DFT results

According to DFT (PBE), MgCdCu2O4 (Pm) (+2.4% shear strain between [010] and [100]) has a net spin moment of 0.2 μ_B/atom. According to hybrid DFT (HSE06), TiV2NbO8 (C2/m, No. 12) ((010) biaxial strain, ε = +1%) has a net spin moment of 0.2 μ_B/atom. At the WC level, CuVSSe (Pmm2) shows a net spin moment of 0.5 μ_B/atom. At the DFT (PBEsol) level, ilmenite-type MnNiO3 (+1.6% biaxial strain parallel to (0001), zero out-of-plane strain) shows a net spin moment of 0.2 μ_B/atom. As measured, unstrained MnNiO3 (R-3) has a saturation moment per atom of 0.088 μB (298 K, room temperature, not ground state). According to DFT (PBEsol), CsMnF3 (Pm-3m, No. 221) (fixed RbMnF3 cell) has a net spin moment of 0.0 μ_B/atom. At the DFT (PBE) level, Lu2Ni3B6 (Cmmm, No. 65) shows a net spin moment of 0.0 μ_B/atom. According to DFT (PBEsol), CrWN2 (Imm2, No. 44) has a net spin moment of 0.3 μ_B/atom. At the revPBE level, RuNbO4 (Cmmm, No. 65) shows a net spin moment of 0.1 μ_B/atom. At the PBE+D3(BJ) level, Ti3VS5Se3 (P3m1, No. 156) (fixed Mo3VS5Se3 cell) shows a net spin moment of 0.1 μ_B/atom. At the DFT (PBEsol) level, Fe4Co3Ni (I4/mmm) shows a net spin moment of 2.1 μ_B/atom. According to DFT-LDA, WTiS2Te2 (P-6m2) (at 6 GPa) has a net spin moment of 0.0 μ_B/atom. According to MS2, cubic Sr2NiWO6 (Fm-3m) has a net spin moment of 0.2 μ_B/atom. According to DFT (PBE), MnCu2 (Pnma, No. 62) (+4.5% [100] uniaxial strain) has a net spin moment of 0.0 μ_B/atom. At the DFT (PBEsol) level, Na3Cr3GeO8 (P2/m, No. 10) (+1% [010] uniaxial strain) shows a net spin moment of 0.2 μ_B/atom. At the DFT (PBEsol) level, TiTaO4 (Cmc21) (at 5 GPa) shows a net spin moment of 0.2 μ_B/atom. At the DFT (r2SCAN) level, Cu2NiSe3 (P-6m2, No. 187) (under 6 GPa) (remark: doubtful) shows a net spin moment of 0.2 μ_B/atom. According to DFT (PBE), ReMn2Cu3Al6 (C2/m) (+4.5% uniaxial strain along [001], other dimensions held) has a net spin moment of 0.5 μ_B/atom. At the DFT (PBE) level, MnFe3 (P4/mmm, No. 123) (+2% biaxial strain parallel to (110), zero out-of-plane strain) shows a net spin moment of 1.9 μ_B/atom. According to DFT (r2SCAN), Pb2ZrRuO6 (P4/mmm, No. 123) has a net spin moment of 0.2 μ_B/atom. According to DFT (r2SCAN), Ba3LuV2O9 (P63/mmc) has a net spin moment of 0.1 μ_B/atom. According to optB86b-vdW, MnCo2Pd (P4mm, No. 99) has a net spin moment of 1.8 μ_B/atom. At the DFT (r2SCAN) level, Ba2RuNbO6 (Fm-3m, No. 225) shows a net spin moment of 0.1 μ_B/atom. According to AM05, L12 Ni3Fe (Pm-3m, No. 221) ((001) biaxial strain, ε = -1.2%) has a net spin moment of 1.2 μ_B/atom. In the lab, unstrained Ni3Fe (Pm-3m) shows a saturation moment per atom of 1.183 μB (magnetic induction). According to DFT (PBEsol), Co2PtNi (Cmmm, No. 65) has a net spin moment of 1.1 μ_B/atom.